| compound | symmetry | system | expt. | method | remark | result |
|---|---|---|---|---|---|---|
| cubic K3Bi | - | under 1.5 GPa pressure | - | LDA (VWN) | doubtful | orientationally averaged effective hole mass (harmonic average) 0.194 m₀ |
| rutile SnO2 | - | biaxial ε_∥ = +2.25%, (001) plane | unstrained SnO2 (P42/mnm): Young's modulus = 236 GPa (298 K), C11 = 261.7 GPa (single crystal), C12 = 177 GPa (single crystal, ultrasonic pulse superposition); unstrained SnO2 (cassiterite (rutile structure), P42/mnm): shear modulus = 101.8 GPa (298 K, isotropic average) | PBEsol | - | orientationally averaged effective hole mass (harmonic average) 1.446 m₀; G_H 84.74 GPa; E_Hill 216.1 GPa; second-order elastic constant C11 194.7 GPa; second-order elastic constant C12 119.7 GPa |
| LiF | Fm-3m | +1% biaxial strain in the (111) plane, other dimensions held | unstrained LiF (Fm-3m): band gap = 13.6 eV (direct, at zone centre) | PBE0@PBE | - | calculated bandgap energy 12.06 eV |
| AlBAs2 | R3m | under 5 GPa pressure | - | B3LYP | - | calculated direct band gap 1.972 eV |
| Ba3MgS4 | Pm-3m | - | - | PBEsol | doubtful | relative permittivity ε_r (electronic contribution, averaged over directions) 5.878; zero-frequency electronic refractive index (directional average) 2.424 |
| A15 Nb3Sn | Pm-3n | - | - | r2SCAN | doubtful | density of states within about 0.4 eV of the Fermi energy 1.018 states/eV per atom |
| BP | P-6m2 | - | BP (F-43m): Poisson's ratio = 0.19 | rev-vdW-DF2 | - | second-order elastic constant C33 26.30 GPa; second-order elastic constant C44 6.08 GPa; ν_VRH 0.228 |
| GaBNP | P3m1 | ε_biax = +3.6% in the (0001) plane, all other strains zero | - | PBEsol | - | calculated bandgap energy 0.21 eV |
| BaAlSi | P-6m2 | - | - | PBEsol | - | density of states within about 0.2 eV of the Fermi energy 0.583 states/eV per atom; mean Fermi velocity ⟨v_F⟩ 4.142 10⁵ m/s; G_H 39.11 GPa; E_Hill 93.69 GPa; second-order elastic constant C11 120.2 GPa; second-order elastic constant C12 35.12 GPa |
| α-quartz SiO2 | P3121 | at 4 GPa | - | PBEsol | - | relative change in volume ΔV/V_0 -9.392 % |
| BeZnS2 | P3m1 | - | - | PBEsol | - | lowest zone-centre optic mode frequency (negative when imaginary) 107.4 cm-1; isotropic average of the lattice thermal conductivity tensor at room temperature 30.19 W/mK; in-plane (⊥ c) lattice thermal conductivity at room temperature 32.94 W/mK; phonon thermal conductivity along the c-axis at room temperature 24.71 W/mK; lattice thermal conductivity (κ_xx + κ_yy + κ_zz)/3 at room temperature with one isotope per element 32.58 W/mK; relative permittivity ε_r (electronic contribution, averaged over directions) 5.704 |
| NaMoO2 | R-3m | - | - | PET-OMAD-S (machine-learned potential) | - | V/N 10.2 Å³ per atom |